DFT results

Within GGA-PBE, alpha-NaVO3 is found to have a volume of 15 Å³ per atom. Measurements on NaVO3 (Cc) find a volume of 13.74 Å³/atom (diffraction). Cd3SeTe2 [P-3m1] was studied in r²SCAN, where its volume equals 26 Å³ per atom. Sn4BNS2 [P-3m1] was studied in PET-OMat-S (machine-learned potential), where its volume equals 20 Å³ per atom. cubic LaAlO3 [Pm-3m] (+0.75% biaxial strain in the (001) plane) was studied in BLYP+D4, where its volume equals 11 Å³ per atom. Experimentally, unstrained LaAlO3 (Pm-3m) has a volume of 11.11 Å³/atom (diffraction). Sr2TiSnO6 [I4/m] (at a pressure of 6 GPa) was studied in PET-OMat-S (machine-learned potential), where its volume equals 13 Å³ per atom. fcc Ti was studied in EAM (force field), where its volume equals 18 Å³ per atom. Experiment gives Ti (P63/mmc) a volume of 17.64 Å³/atom (diffraction). Within r²SCAN+SOC, wurtzite InAs is found to have a volume of 28 Å³ per atom. Experimentally, InAs (F-43m) has a volume of 27.79 Å³/atom (diffraction). Pb3Zr2S7 [I4/mmm] was studied in PET-OMat-S (machine-learned potential), where its volume equals 26 Å³ per atom. NiSi2 [Fm-3m] was studied in GGA-PBEsol, where its volume equals 13 Å³ per atom. When it is measured, the volume is 13.17 Å³/atom (diffraction). Within GGA-PBEsol, YInN2 [P-4m2] is found to have a volume of 17 Å³ per atom. Within MACE-MPA-0 (machine-learned potential), FeAl [Pm-3m] is found to have a volume of 12 Å³ per atom. When it is measured, the volume is 12.32 Å³/atom (diffraction). Within GGA-PBE, WC-type NbN is found to have a volume of 11 Å³ per atom. As measured, it has a volume of 10.44 Å³/atom (diffraction).